crystal  symmetry  functional  result
Ba₃Br₂O₄Pd₂  I4/mmm  HSE06 hybrid DFT  volume 20.7 Å³/atom
IrAsTe  P213  a Pourbaix diagram (r2SCAN+rVV10, with tabulated energies of ions and oxides)  largest share of its atoms other than O and H that dissolve or leave as gas at pH 1 from −0.7 to 0.7 V 67 %; volume of the solids with oxygen that it turns into where it is least stable at pH 1 from −0.7 to 0.7 V, over its own 0.0; largest driving force to decompose in water at pH 1 from −0.7 to 0.7 V 0.56 eV per atom
iron oxyfluoride  Cm  r2SCAN+U  net moment 0.00 μB/atom
UO3  P2/m  r2SCAN meta-GGA  bulk modulus 48 GPa